DFT results

When rock-salt indium monotelluride ([001], [110] shear strain component = +4.5%) is calculated with PBEsol+SOC, the calculated band-gap energy is 0.00 eV. Measurements on unstrained InTe (I4/mcm) find a band gap of 0.22 eV (polycrystal, optical absorption).
We ran DFT (PBEsol) on Mg5SeS2Te2 (#44) and found that its formation energy from the elements is -1.12 eV per atom.
We ran r2SCAN meta-GGA on 15R-ZnS (R3m) (+3% biaxial strain in the (0001) plane) (remark: doubtful: a label or description may not fit the structure that was computed) and found that its lattice parameter a is 3.921 angstrom and its c is 46.00 angstrom. As measured, unstrained ZnS (15R, R3m) has a = 3.822, c = 46.79 Å (hexagonal axes).
We ran HSE06 hybrid DFT on Cs2ThSnS4 (#10) and found that its calculated band-gap energy is 1.90 eV.
We ran HSE06 hybrid DFT on Rb2MnCl5Br (#107) and found that its calculated band-gap energy is 1.68 eV.
We ran DFT-LDA on NaCeSe2 (#166) and found that its calculated band-gap energy is 0.00 eV.
We ran HSE06 hybrid DFT on ordered MgS0.8Te0.2 (#119) (biaxially strained by +2.25% in the (001) plane) and found that its lattice parameter a is 4.229 angstrom, its c is 27.76 angstrom, its mass per unit volume is 2.525 g cm⁻³, its mean distance to the closest neighbouring atom is 2.507 angstrom, its shortest bond length from Te to its first coordination sphere is 2.742 angstrom and its maximum distance from Te to its first-shell neighbors is 2.742 angstrom.
We ran MACE-MPA-0 (machine-learned potential) on ZrVW2N2 (#38) and found that its average volume per atom is 12.9 Å3/atom.